Simulation summary

Within rVV10, triclinic C18H24N2O4 (P-1) (under 2 GPa) is found to have a V/N of 7.7 Å³ per atom. Experimentally, C18H24N2O4 (P-1) at ambient pressure has a volume of 9.02 Å³/atom (93 K, diffraction).

Within optB88-vdW, tetragonal TaPt6Ge (P4/mmm) is found to have a theoretical Eg of 0.00 eV.

Within PET-OMat-S (machine-learned potential), K3MnCl5 (I4/mcm) (remark: without LO-TO splitting) is found to have an ω_max(Γ) of 306 1/cm.

monoclinic CoNiSi2 (P2_1) (shear strain of +5.4% between the [010] and [001] directions) was studied in r2SCAN, where its density of electronic states g(E) within roughly 0.2 eV on either side of the Fermi level equals 0.390 states/eV per atom, its strain energy equals 10.34 meV/atom and its shear stress equals 5.603 GPa.

ZrCu2Ni2In (P-4m2) was studied in PBEsol, where its ΔEf equals -0.30 eV/atom.

monoclinic MgCdPbSnTe4 (P2/m) was studied in MACE-MPA-0 (machine-learned potential), where its V/N equals 31.0 Å³ per atom.

trigonal InAl5SbAs5 (P3m1) (under 1 GPa) was studied in HSE06, where its V/N equals 24.4 Å³ per atom.

Within HLE16, rhombohedral BeZn3S2Se2 (R3m) is found to have an electron effective mass m* of 0.27 m_0.